- orthorhombic ZnRbI3 [Cmc2_1]: DFT (PBEsol) theoretical E_g 3.0 eV
- tetragonal Al5P4As [I-4m2]: ωB97X (remark: doubtful: the k-mesh, or the interpolation on it, may be too coarse) theoretical E_g 7.6 eV
- trigonal MoTaS3Te [P3m1], under biaxial strain of +2% in the (0001) plane: r²SCAN+SOC theoretical E_g 0.0 eV
- tetragonal Zn3Ni [I4/mmm]: HSE06 hybrid DFT theoretical E_g 0.0 eV
- orthorhombic Al2Ga4ZnMgCa2 [C222]: DFT (PBEsol) theoretical E_g 0.0 eV
- tetragonal Cd2MgBeTe4 [P-42m], under biaxial strain of -0.8% in the (001) plane: DFT-LDA theoretical E_g 1.3 eV
- monoclinic lead oxalate (PbC2O4) [C2/c], lattice parameters set to SnC2O4 values: HSE06 hybrid DFT theoretical E_g 4.4 eV
- trigonal AlGa2ScN4 [P3m1], under biaxial strain of -3% in the (0001) plane: HSE06 hybrid DFT theoretical E_g 3.7 eV
- Hf2ZrMoSe8 [C2/m]: HISS (remark: not the ground state) theoretical E_g 0.0 eV
- cubic FeZrCa2O6 [Fm-3m], lattice parameters set to Ba2ZrFeO6 values: MS-B86bl theoretical E_g 0.0 eV
- BaY [P63/mmc]: r²SCAN+SOC theoretical E_g 0.0 eV
- monoclinic CdZn2MgTeSSe2 [Pm]: r²SCAN50+SOC theoretical E_g 4.1 eV
- cubic Al2RuTi [Fm-3m]: HSE06 hybrid DFT theoretical E_g 0.0 eV
- KTlInTaSe4 [I222]: DD-r²SCANH theoretical E_g 2.8 eV
- cubic GaPt3 [Pm-3m], lattice parameters set to Pt3Sn values: HSE06 hybrid DFT theoretical E_g 0.0 eV
- TaPt2Se4Te2 [C2/m]: HSE06 hybrid DFT theoretical E_g 0.0 eV
- rhombohedral Al2GaB2N5 [R3m], under biaxial strain of -1.5% in the (0001) plane: HSE06 hybrid DFT theoretical E_g 3.6 eV
- monoclinic CdV2Cl6 [C2/m]: SOGGA (remark: not the ground state) theoretical E_g 0.8 eV
- O1-nickel dioxide [P-3m1]: DFT-LDA (remark: doubtful: it relaxed to a cell whose proportions differ from the given one's by over 8%) theoretical E_g 0.7 eV
- monoclinic Sn2TiSe6 [C2/m]: HISS theoretical E_g 0.7 eV
- tetragonal Al3AuAs2Se2 [P-4m2]: HSE06 hybrid DFT theoretical E_g 1.5 eV
- tetragonal Au2RaI6 [I4/mmm]: HSE06 hybrid DFT theoretical E_g 0.0 eV
- trigonal HgB2C8As8 [P-3m1]: HSE06+D3(BJ) theoretical E_g 0.7 eV
- sphalerite-type cadmium telluride, under 2 GPa pressure: HSE06 hybrid DFT theoretical E_g 1.7 eV [experiment: CdTe (F-43m) at ambient pressure: band gap 1.44 eV]